Simulation summary

formula, space group, case, method, calculated band-gap energy [eV], measured
Si3B4, "P-1, #2", -, r²SCAN, 0.0, -
LaCCl, "C2/m, #12", -, r²SCAN+rVV10, 0.0, -
LiBC2O6, "I-42d, #122", -, HSE06, 7.0, -
Mn2PbCaO6, "Pmc2_1, #26", -, r²SCAN+U, 0.0, -
CaBe4CN2, P-3m1, -, r²SCAN, 0.9, -
Rb2PtHg, P-3m1, -, HSE06, 0.0, -
MoSn2O6, "Cc, #9", -, r²SCAN+U, 1.1, -
TiHfAg2O5, "P1, #1", -, r²SCAN, 1.3, -
CaBeC2O6, "P-42_1m, #113", -, HSE06, 7.0, -
NbCu2O3, "P1, #1", -, r²SCAN, 0.0, -
MgS2O6F2, P-3, -, HSE06, 8.4, -
Ni2Co, "Pnma, #62", -, r²SCAN, 0.0, -
NaInTe2, I-42d, -, HSE06, 2.1, -
MoCoP4, P21212, -, r²SCAN+rVV10, 0.0, -
PdBaO2, "Cmcm, #63", -, HSE06, 1.9, -
Cu2Hf, "P6_3/mmc, #194", no spin, r²SCAN, 0.0, -
D019 InNi3, -, -, GGA-PBEsol, 0.0, "band gap = 0 eV (a metal, no gap)"
SnGeN2, I-42d, -, HSE06, 0.4, -
Na6Cd2O8, "R3m, #160", -, HSE06, 1.3, -
Sc2Te3, "Pnma, #62", -, r²SCAN+rVV10, 0.6, -
Sr3AuPO2, P4mm, -, r²SCAN, 1.1, -
HgNa2Te2, "I-42d, #122", -, HSE06, 1.5, -
NiS, "P-3m1, #164", no spin, r²SCAN+rVV10, 0.0, "NiS (hexagonal NiAs-type, low-temperature phase, P63/mmc): band gap = 0.15 eV (single crystal, optical reflectivity)"
GaSc2Sr2BaLiAs2O5, "I-4m2, #119", -, HSE06, 1.8, -
Bi2Ag3Cs3, "C2/m, #12", -, HSE06, 1.2, -
CuAl3O5, P63/mmc, -, r²SCAN, 2.3, -
Ba3Sr6La6Al6Re4O35, C2/m, -, HSE06, 2.5, -
GaAuSiF6, "P1, #1", -, r²SCAN, 0.0, -
RbScCl3, P63/mmc, -, HSEsol, 1.1, -
SnGaCa2N3, "P2_1/m, #11", -, HSE06, 1.8, -
Cu2GeTe3, "Imm2, #44", -, r²SCAN+rVV10, 0.0, -
SrRbSi2NH6F22, "P1, #1", -, GW (G0W0 from r²SCAN), 10.9, -